First-principles data

MoTiSi4 (F222, No. 22), uniaxial strain ε = +3% along [001]; DFT (PBE); V/N: 14 Å³ per atom
ScAlN2 (P3m1); MS2; V/N: 12 Å³ per atom
Sn2CuPdNi4 (R-3m, No. 166); PW91; V/N: 14 Å³ per atom
wurtzite ZnTe (P63mc); DFT (PBE); V/N: 30 Å³ per atom [experiment: volume 27.59 Å³/atom (diffraction)]
B2 MgLa, (110) biaxial strain, ε = -1%; PET-OMAD-S (machine-learned potential); V/N: 30 Å³ per atom [experiment: unstrained MgLa (Pm-3m): volume 31.05 Å³/atom (diffraction)]
Hg3CdSe2Te2 (Pm, No. 6), (001) biaxial strain, ε = -3.6%; DFT (PBEsol); V/N: 30 Å³ per atom
NiCo3Fe4 (Im-3m, No. 229), uniaxial strain ε = +1% along [111]; DFT (PBE); V/N: 12 Å³ per atom
wurtzite boron phosphide; PW91; V/N: 12 Å³ per atom [experiment: BP (F-43m): volume 11.77 Å³/atom (diffraction)]
ZrSnO4 (C2), +0.5% biaxial strain in the (001) plane; MACE-MPA-0+D3(BJ) (machine-learned potential); V/N: 23 Å³ per atom
L11 NiCu (R-3m), at 4 GPa; r²SCAN+rVV10; V/N: 11 Å³ per atom
CsMnZrF7 (Cmcm); PBE+U; V/N: 16 Å³ per atom
YFe2Si2 (I4/mmm, No. 139); DFT (PBE); V/N: 15 Å³ per atom